DFT results

PBEsol run on Ir2MoTa in Cmmm, No. 65 finished: Poisson's ratio (Hill average) = 0.287, longitudinal speed of sound in a polycrystal = 5.385 km/s, transverse speed of sound in a polycrystal = 2.941 km/s, elastic Debye temperature = 395.5 K
OFR2 run on GaTaHfC in P-3m1, No. 164 finished: density of states within about 0.2 eV of the Fermi level = 0.290 states/eV per atom
HSE06 run on Au7Sn in Fm-3m finished: bulk modulus = 131 GPa
rev-vdW-DF2 run on Te2Se in R3m, No. 160, biaxially strained by +2.4% in the (0001) plane, cell otherwise fixed finished: calculated band gap = 0.22 eV
r2SCAN run on CuPtLa2 in Amm2, No. 38, -3.6% (100) biaxial strain finished: lowest optical phonon at the zone centre (negative if imaginary) = 68.66 cm⁻¹
r2SCAN run on ZnCuNiY in R3m, No. 160 finished: resistivity from phonons at 300 K (in the basal plane) = 11.60 μΩ cm, resistivity from phonons at 300 K (along c) = 30.92 μΩ cm, electron-phonon coupling constant λ = 0.401, electrons' mean free path at 300 K = 7.110 nm
LDA+U run on Ta2WO8 in Cm finished: calculated smallest direct gap = 2.172 eV
optB88-vdW run on WC-type molybdenum phosphide, +1.5% (0001) biaxial strain finished: volume = 15.0 Å³ per atom; vs measured: unstrained MoP (P-6m2): volume = 14.35 Å³/atom (diffraction)
r2SCAN run on Ca2RbCsAsSb in P4mm, No. 99 finished: volume = 39.3 Å³ per atom
HSE06 run on WMoGe4 in P4/mmm finished: density of states within about 0.4 eV of the Fermi level = 0.129 states/eV per atom
HSE06 run on InAgMg2Te4 in I-42m, No. 121 finished: electron effective mass = 0.16 electron masses
rVV10 run on silicon tetrachloride in C2/c, No. 15, at p = 3 GPa (remark: without LO-TO splitting) finished: highest zone-center phonon = 602 cm⁻¹
PBEsol run on GeAl2ZrO6 in P-3m1, No. 164 finished: formation energy = -2.54 eV per atom
PBEsol run on Ag2ZnGa in I-4m2 (remark: without LO-TO splitting) finished: highest zone-center phonon = 175 cm⁻¹
PBEsol run on Ga6N2P2BiSb in P1 finished: calculated band gap = 0.00 eV
LDA run on AgW3 in Pm-3m, No. 221 finished: density of states within about 0.2 eV of the Fermi level = 0.575 states/eV per atom, mean Fermi velocity = 6.216 10⁵ m/s
r2SCAN+D3(BJ) run on Ba4MgSe5 in R-3m (remark: doubtful: it includes the strain energy of another functional's geometry) finished: formation energy = -2.15 eV per atom
r2SCAN run on NbVAl2 in I4/mmm finished: volume = 15.4 Å³ per atom
BEEF-vdW run on PtTa3N in Pm-3m, No. 221, same cell size and shape as V3PtN (remark: without LO-TO splitting) finished: highest zone-center phonon = 898 cm⁻¹
LDA run on SnCa2S4 in Pbam, No. 55 finished: formation energy = -1.56 eV per atom
r2SCAN run on Al4GaN2P3 in I-4m2, No. 119, -0.8% (001) biaxial strain finished: energy relative to the unstrained cell = 1.135 meV/atom, mean in-plane stress, positive in tension = -1.455 GPa
r2SCAN0 run on bismuth arsenate in I4_1/a, No. 88 finished: calculated smallest direct gap = 5.641 eV
MACE-MPA-0 (machine-learned potential) run on Sn2Pd2Ba in C2/m, No. 12, ε_[100] = +2.4%, uniaxial finished: lowest optical phonon at the zone centre (negative if imaginary) = 54.59 cm⁻¹
r2SCAN run on post-perovskite magnesium metagermanate in Cmcm, No. 63, -1% (100) biaxial strain finished: static dielectric constant = 17.4; vs measured: unstrained MgGeO3 (Pbca): static permittivity = 6.8 (polycrystal, microwave dielectric measurement)